[GGA-PBE] PbTi₂SnS₆ [P4/mmm]: mean atomic volume = 21.6 Å3/atom
[r²SCAN] NaLaSn₂O₆ [Fm-3m], at 10 GPa: mean atomic volume = 12.4 Å3/atom
[optB88-vdW] NbW [Cmmm], at 12 GPa: mean atomic volume = 16.1 Å3/atom
[LDA] B1 InN: mean atomic volume = 12.2 Å3/atom; vs expt.: InN (P63mc): volume = 15.39 Å³/atom (diffraction)
[r²SCAN] W₃MoGeSi₇ [Pm], -1% biaxial strain in the (010) plane: mean atomic volume = 13.4 Å3/atom
[GGA-PBE] Ag₆SnGe [Pmm2]: mean atomic volume = 18.7 Å3/atom
[GGA-PBE] InBi [Fm-3m]: mean atomic volume = 31.7 Å3/atom; vs expt.: InBi (P4/nmm): volume = 29.88 Å³/atom (diffraction)
[PET-MAD-S 1.6+D3(BJ) (machine-learned potential)] Sn₄PtS₂Se₈ [P-3m1], at 6 GPa: mean atomic volume = 21.7 Å3/atom
[MACE-MPA-0 (machine-learned potential)] Fe₃PtPd₄Ni₄ [Pmm2]: mean atomic volume = 13.3 Å3/atom
[PET-OMat-S (machine-learned potential)] MnPtNi6 [P4/mmm]: mean atomic volume = 11.7 Å3/atom
[r²SCAN] Sc₃Al₅N₈ [Pm]: mean atomic volume = 11.8 Å3/atom
[rigid-ion Morse (force field)] TiSiO₄ [P2], -3% biaxial strain in the (100) plane: mean atomic volume = 14.7 Å3/atom
[GGA-PBE] Cd₃ZnTe₂Se₂ [Cmm2], +1% biaxial strain in the (010) plane: mean atomic volume = 31.6 Å3/atom
[PET-OMat-S (machine-learned potential)] PbSiC₂ [P3m1], -1% biaxial strain in the (0001) plane: mean atomic volume = 14.1 Å3/atom
[GGA-PBE] CoMnNiS₄ [Imma]: mean atomic volume = 15.2 Å3/atom
[r²SCAN] Sc₃AlN₄ [C2/m], at 6 GPa: mean atomic volume = 10.4 Å3/atom
[GGA-PBEsol] GeSi₂N₄ [Pm], -1.2% biaxial strain in the (001) plane: mean atomic volume = 10.9 Å3/atom
[GGA-PBE] KMnP [P4/nmm], -1.5% biaxial strain in the (001) plane (remark: not the ground state): mean atomic volume = 25.1 Å3/atom; vs expt.: unstrained KMnP (P4/nmm): volume = 22.77 Å³/atom (diffraction)
[PET-MAD-S 1.6+D3(BJ) (machine-learned potential)] YInN2 [R-3m], at 3 GPa: mean atomic volume = 13.1 Å3/atom
[GFN1-xTB (tight binding)] rock-salt PbTe [Fm-3m], -1.2% uniaxial strain along [001]: mean atomic volume = 29.8 Å3/atom; vs expt.: unstrained PbTe (Fm-3m): volume = 33.90 Å³/atom (diffraction)
[GGA-PBE] Cs₄GaVP₄ [I222]: mean atomic volume = 34.8 Å3/atom
[GGA-PBEsol] TlGaTeSe [Ama2]: mean atomic volume = 27.5 Å3/atom
[WC] η-Cu₂In: mean atomic volume = 14.8 Å3/atom
[GGA-PBE] B1 HfN, at 1.5 GPa: mean atomic volume = 11.7 Å3/atom; vs expt.: HfN (Fm-3m) at ambient pressure: volume = 11.53 Å³/atom (diffraction)
[r²SCAN] Hf₂N₂O [P2/c]: mean atomic volume = 12.4 Å3/atom
[LDA] GaS [R-3m], -1% uniaxial strain along [1-100]: mean atomic volume = 20.8 Å3/atom; vs expt.: unstrained GaS (P63/mmc): volume = 21.57 Å³/atom (diffraction)
[GGA-PBE] CoPt₂PdSi₄ [Pm], +2% biaxial strain in the (100) plane: mean atomic volume = 14.7 Å3/atom
[CHGNet 0.3.0 (machine-learned potential)] CrTaO4 [I41md]: mean atomic volume = 11.3 Å3/atom
[GGA-PBEsol] TaTiN₂ [P-6]: mean atomic volume = 10.8 Å3/atom
[GGA-PBEsol] AuCuSn₂ [P3m1]: mean atomic volume = 20.3 Å3/atom
[GGA-PBE] ZrSi₄C₅ [R3m]: mean atomic volume = 11.6 Å3/atom
[LDA] MgLa₄P₄O [P-43m]: mean atomic volume = 23.3 Å3/atom